First-principles data

Crystal & Space group & System & Theory & Remark & Result & expt. \\
\hline
double perovskite Sr2CoNbO6 & #225 & - & HLE17 & doubtful & hole effective mass mh* harmonically averaged over directions 3.704 m0 & - \\
Cu4TeSeS6 & #1 & - & HSE & - & calculated minimum direct band gap 1.780 eV; median optical transition energy 3.967 eV & - \\
Nb8AlCr3Mo4 & Pm-3m & on the lattice of Nb8Ta3AlMo4 & r²SCAN & - & R(589 nm) 57.06 %; optical constant n at 589 nm 4.171; extinction coefficient κ (λ = 589 nm) 3.480; optical constant n at 193 nm 0.786; extinction coefficient κ (λ = 193 nm) 2.592 & - \\
ScVCr2O6 & #146 & - & MACE-MPA-0 (machine-learned potential) & not the ground state & atomic volume 11 Å3/atom & - \\
alpha-nitrogen (N) & - & input structure: Pa-3 & HSE06+D3 & - & calculated electronic band gap 9.6 eV & N2 (Pa-3): optical gap = 8.5 eV (film, 6 K, VUV absorption) \\
HfPd & #51 & cell parameters taken from TiPd & WC & - & electronic DOS in a window of about ±0.4 eV centered on the Fermi energy 0.736 states/eV per atom & - \\
PbHgZnSe3 & P3m1 & - & r²SCAN & - & atomic volume 30 Å3/atom & - \\
CuFeBr2I2 & #1 & under biaxial strain of +2% in the (010) plane & r²SCAN & - & maximum spin magnetic moment on a single atom 3.732 μ_B; ΔE vs. the undeformed cell 1.725 meV per atom; direction-averaged in-plane stress σip (positive for tension) 0.395 GPa & - \\
CdPbAs2 & Ama2 & - & MACE-MPA-0 (machine-learned potential) & - & lowest zone-center optical phonon frequency (negative if imaginary) 34.18 cm-1 & - \\
ScTiTaO6 & #163 & - & GGA-PBEsol & - & hole effective mass mh* harmonically averaged over directions 1.113 m0; G_VRH 91.52 GPa; isotropic Young's modulus in the Voigt–Reuss–Hill (VRH) scheme 235.4 GPa; elastic stiffness constant C11 360.2 GPa; elastic stiffness constant C12 162.9 GPa & - \\
Tl2GeSe3 & #2 & - & r²SCAN & - & cell parameter a 6.999 angstrom; lattice constant b 7.070 angstrom; c-axis lattice parameter 8.818 angstrom; mass per unit volume 6.527 g/cc; average nearest-neighbor distance ⟨dNN⟩ 2.610 angstrom; minimum first-shell distance around Ge 2.317 angstrom & a = 6.925, b = 6.934, c = 8.771 Å (X-ray diffraction, on the paper's own axes), density = 6.81 g/cm³ (triclinic, X-ray density) \\
Y3O2 & R-3m & - & OFR2 & - & calculated electronic band gap 0.0 eV & - \\
LaAgIn5 & #123 & under biaxial strain of -1.5% in the (001) plane & r²SCAN & - & atomic volume 25 Å3/atom & - \\
LaY2Co4Pb2 & #12 & - & TASK & - & net magnetization 0.5 μB/atom & - \\
BaGeS2O8 & #166 & - & MACE-MPA-0 (machine-learned potential) & without LO-TO splitting & highest optical phonon frequency at Γ 1136 cm-1 & - \\
C4H4GaI3N2 & #2 & under biaxial strain of -0.8% in the (001) plane & rVV10 & - & calculated minimum direct band gap 2.095 eV & - \\